compound & symmetry & case & measured & functional & remark & result \\
\hline
SrPb$_3$Ti$_4$O$_{12}$ & No. 38 & In replacing Pb (site 1 of 3), substituted fraction x = 1/6 & - & AM05 & doubtful: it includes the strain energy of another functional's geometry & substitution energy E$_{sub}$ 1.1 eV \\
CaMgP$_2$Se$_6$ & - & two-dimensional crystal & - & DFT-LDA & - & theoretical largest spacing between adjacent energy levels near the Fermi level 1.994 eV; theoretical HOMO-LUMO gap 1.994 eV \\
Sr$_4$Au$_6$AlGa & No. 42 & - & - & r²SCAN+SOC & - & ΔE$_f$ -0.8 eV/atom \\
LuFe4B & P6/mmm & C substituting for B, 1 in 6 & - & DFT (PBEsol) & - & substitution energy E$_{sub}$ 0.6 eV \\
MgPt$_4$PdSb & No. 123 & neutral Pd on the Sb site, pure-element reservoirs, 28-atom supercell & - & PET-OMAD-S (machine-learned potential) & - & E$_{form}$ 2.2 eV \\
ZrTa$_5$Mo$_6$ & No. 71 & (001) face, film thickness 6.8 Å & - & DFT (r2SCAN) & - & work function Φ 4.8 eV \\
Mo3WSe6S2 & Cm & - & - & r²SCAN+D3(BJ) & - & density 7.036 g/cm^3; mean NN distance 2.464 Å; lattice parameter along the a axis 26.40 Å; b lattice parameter 3.266 Å; c 5.655 Å; conventional unit cell angle β 102.2 ° \\
TiNb5Mo6 & Immm & - & - & vdW-DF3-opt2 & - & density of states within about 0.4 eV of the Fermi energy 0.884 states/eV per atom \\
ScVO4 & C2/c & Ru substituting for V, 1 in 4 & undoped ScVO4 (I41/amd): optical gap = 3.49 eV (77 K, lowest band of the luminescence excitation spectrum) & DD-r²SCANH & doubtful & theoretical largest spacing between adjacent energy levels near the Fermi level 2.099 eV \\
Sr$_4$TaTi$_3$O$_{12}$ & No. 229 & neutral B interstitial, supercell size: 40 atoms & - & GAM & - & density of states within about 0.4 eV of the Fermi energy 0.249 states/eV per atom \\
W$_4$Pt$_4$AgAu$_3$ & No. 107 & - & - & EAM (force field) & doubtful: it relaxed to a cell whose proportions differ from the given one's by over 8% & G$_{VRH}$ 27.96 GPa; E$_{Hill}$ 79.13 GPa; highest phonon frequency at q = 0 for the cell used in the calculation 169.9 1/cm; alloy formation enthalpy from the P4/nmm parent compounds WPtAg and WPtAu -3.504 meV/atom; Poisson's ratio (Voigt–Reuss–Hill average) 0.415; speed of sound (longitudinal, polycrystalline) 3.209 km/s \\
HfZrCSb & No. 164 & (11-20) face, film thickness 6.8 Å & - & DFT (PBEsol) & - & theoretical VBM–CBM gap 0.0 eV \\
Y$_4$ZnGa$_3$ & No. 44 & (010) face, film thickness 8.6 Å & - & DFT (PBEsol) & - & work function Φ 3.4 eV \\
Mg$_2$HgZnTe$_4$ & No. 6 & neutral Mg interstitial, pure-element reservoirs, 32-atom supercell & - & MS2 & doubtful: it includes the strain energy of another functional's geometry & E$_{form}$ -0.5 eV \\
Ge$_2$AlTaO$_6$ & - & Bi replacing Ge in a sheet, substituted fraction x = 1/6 & - & HSE12 & doubtful & VBM depth below vacuum 3.9 eV \\
CoPt$_9$Ni$_2$ & No. 123 & neutral Pt vacancy (site 3 of 4), supercell size: 48 atoms & - & DFT (PBEsol) & - & average displacement of first-nearest-neighbor atoms away from the defect site -0.056 Å; maximum atomic displacement in the host lattice 0.078 Å \\